Ga2AlSbAs2 (space group Cm) was studied in r2SCANh, where its theoretical band gap equals 1.47 eV. Within DFT-HSE06, NaBrCl2 (space group P63/mmc) is found to have a theoretical band gap of 3.19 eV. KSeO4 (space group P-1) was studied in DFT-PBEsol, where its theoretical band gap equals 3.26 eV. Within DFT-HSE06, stannite BeCu2SnSe4 (space group I-42m) is found to have a theoretical band gap of 0.71 eV. BaZrV2O8 (space group P-3m1) was studied in DSH, where its theoretical band gap equals 6.24 eV. Within DFT-HSE06, chalcopyrite CuGaS2 (space group I-42d) (biaxially strained by +0.75% in the (001) plane) is found to have a theoretical band gap of 2.12 eV. Experiment gives unstrained CuGaS2 (I-42d) a band gap of 2.43 eV. SrCaPtAg (space group C2) was studied in DFT-HSE06, where its theoretical band gap equals 0.00 eV. Ag2PdF3Br (space group Amm2) was studied in PBEsol+DMFT, where its theoretical band gap equals 0.25 eV. Within DFT-HSE06, PtB (space group I41/amd) is found to have a theoretical band gap of 0.00 eV. Within HSE03, Y4Ti4Ga3Ge (space group I4mm) (fixed Y4Ti4Si3Ge cell) is found to have a theoretical band gap of 0.00 eV. Cu3AsS4 (space group I-42m) (+1% strain applied along the [100] axis) was studied in HSE03 (remark: doubtful), where its theoretical band gap equals 0.94 eV. In the lab, unstrained Cu3AsS4 (I-42m) shows a band gap of 1.2 eV. Within GW (G0W0@HSE06), K2CaSnS4 (space group P2/m) is found to have a theoretical band gap of 2.25 eV. Cs2KSbF6 (space group Fm-3m) was studied in PBEsol+D3(BJ), where its theoretical band gap equals 4.11 eV. Within DFT-HSE06, InGa2AsP2 (space group I-4m2) is found to have a theoretical band gap of 1.61 eV. Within DFT-HSE06, L10 VPt (-1% strain applied along the [001] axis) is found to have a theoretical band gap of 0.00 eV. Heusler YCu2In was studied in r2SCAN+SOC, where its theoretical band gap equals 0.00 eV. I2Br (space group P1) was studied in DD-r2SCANH, where its theoretical band gap equals 2.58 eV. Within HISS, Ga2SeTe2 (space group Imm2) (at 8 GPa) is found to have a theoretical band gap of 1.48 eV. In experiments on Ga2SeTe2 (defect zincblende with ordered vacancy planes, F-43m) at ambient pressure, the band gap is 1.22 eV (optical transmission and reflectance). cubic Na3SbS4 was studied in DFT-HSE06, where its theoretical band gap equals 3.21 eV. Within HISS, AlPO4 (space group P21) (+2.4% biaxial (001) strain at constant perpendicular cell length) is found to have a theoretical band gap of 8.18 eV. Experiment gives unstrained AlPO4 (phase not stated) an optical gap of 8.1 eV. Within DFT-r2SCAN, K2NaBi (space group F-43m) is found to have a theoretical band gap of 0.64 eV. Within HSEsol, α-Ga2O3 (space group R-3c) (+2% biaxial strain in the (10-10) plane) is found to have a theoretical band gap of 4.12 eV. In the lab, unstrained Ga2O3 (α, corundum, R-3c) shows a band gap of 5.1 eV. Within HSE06@PBE, AuF (space group I41/amd) is found to have a theoretical band gap of 1.35 eV. Rb4I3BrF4 (space group Amm2) (+1% uniaxial strain along [001]) was studied in DFT-HSE06, where its theoretical band gap equals 2.58 eV.